ZrBe₂Ge₂ (No. 164) / r2SCAN / formation energy -0.28 eV per atom
rock-salt zirconium monosulfide (No. 225) / LDA / depth of absorption at 30.4 nm by TDDFT 10.2 nm / depth of absorption at 58.4 nm by TDDFT 12.2 nm / reflectance at 30.4 nm by TDDFT 2.55 % / reflectance at 58.4 nm by TDDFT 21.7 % / depth of absorption at 30.4 nm over that at 58.4 nm 0.80
NaLaW2O6 (Fm-3m) / r2SCAN / formation energy -2.44 eV per atom
BaCuBi (No. 194) / r2SCAN+rVV10 / width of the hyperbolic range of photon energy 0.00 eV / chroma C* 15 / lightness L* 75 / redness a* -1 / yellowness b* 15 / share of sunlight that a flat surface absorbs 56 %
Ca₂Pd₃Zn (No. 166) / PBEsol / density 7.07 g/cm³ / states at Fermi level 0.31 per eV per atom
MgHfRh2 (Fm-3m) / r2SCAN / share of sunlight that a flat surface absorbs 41 % / plasmonic quality −ε1/ε2 at 633 nm 0.79 / reflectance at 633 nm 61 % / transmittance of daylight through a film 10 nm thick 48 % / contrast of the reflectance between polarisations at 633 nm 0 points / ratio of the second-greatest to the greatest of the three principal plasma energies 1
barium disulfate (BaS₂O₇) (No. 5) / r2SCAN / magnetic moment 0.00 μB per atom
Ta₃Ni₅P₄ (No. 6) / r2SCAN / root-mean-square Fermi velocity 2.18 10⁵ m/s
Pt₂GeSiSe₂ (No. 146) / r2SCAN+rVV10 / density-of-states mass of the electrons 1.27 mₑ / electron mass in the lightest direction 0.38 mₑ / electron mass in the heaviest direction 0.50 mₑ / electrons' distance to the next band at their edge 0.22 eV / density-of-states mass of the holes 1.55 mₑ / hole mass in the lightest direction 0.31 mₑ
HfNF (No. 166) / r2SCAN+rVV10 (remark: without LO-TO splitting) / highest zone-center phonon 628 cm⁻¹
RaBaBi (No. 44) / r2SCAN+rVV10 / volume 46.6 Å³ per atom
Pt₂GaSb (No. 187) / r2SCAN / density 12.80 g/cm³ / energy above competing phases 42 meV/atom / cohesive energy 4.74 eV/atom / states at Fermi level 0.36 per eV per atom
LaNi₂Al₄Si (No. 71) / r2SCAN / phonon-limited resistivity at 300 K along the best direction in r2SCAN 15.82 μΩ cm / ratio of the highest to the lowest resistivity by direction in r2SCAN 1.46 / phonon-limited resistivity at 77 K by Ziman's formula in r2SCAN 2.46 μΩ cm / rise of the phonon-limited resistivity with temperature at 300 K in r2SCAN 0.376 % per K / Drude lifetime of the electrons at 300 K in r2SCAN 13.0 fs / plasma energy in r2SCAN 4.55 eV
Li₂PbGe (No. 225) / r2SCAN+rVV10 / density 6.60 g/cm³ / energy above competing phases 88 meV/atom / cohesive energy 2.82 eV/atom / states at Fermi level 0.19 per eV per atom
KAsSe₂ (No. 15) / r2SCAN / change of the mean refractive index with pressure 63.64 10⁻³ per GPa / largest acousto-optic figure of merit for longitudinal sound 152.04 10⁻¹⁵ s³/kg / largest Brillouin figure n⁷p²/ρv 4809.8 10⁻⁹ m² s/kg
InCl (Cmcm) / vdW-DF-cx / formation energy -0.91 eV per atom; vs measured: InCl (P213): formation enthalpy = -186 kJ/mol, or -0.964 eV/atom (298 K)
LaRhH₃ (No. 221) / linear response in PBEsol / electron-phonon coupling λ 0.56
thulium oxide selenide (Tm₂O₂Se) (No. 164), temperature: 300, carriers: holes, doping: 19 / derived from HSE06 and from r2SCAN's bands with HSE06's correction to the gap (with spin-orbit coupling) (remark: 4f levels left out) / calculated band gap with spin-orbit coupling 2.91 eV
MnBr2 (P-3m1) / r2SCAN+U+rVV10 / calculated band gap 3.51 eV; vs measured: MnBr2 (P-3m1): band gap = 5.1 eV (film, 2 layers, 1.7 K, scanning tunnelling spectroscopy)
YAuC (No. 194) / r2SCAN / magnetic moment 0.00 μB per atom
RbNaZn₃O₄ (No. 8) / HSE06 / calculated least direct gap 2.93 eV
rubidium bismuth double molybdate (RbBiMo₂O₈) (No. 49) / r2SCAN+rVV10 / formation energy -2.08 eV per atom
Ba₆Ge (No. 162) / r2SCAN / density 3.42 g/cm³ / cohesive energy 2.48 eV/atom / states at Fermi level 1.19 per eV per atom
ThSnTe₄ (No. 36) / rev-vdW-DF2 / magnetic moment 0.00 μB per atom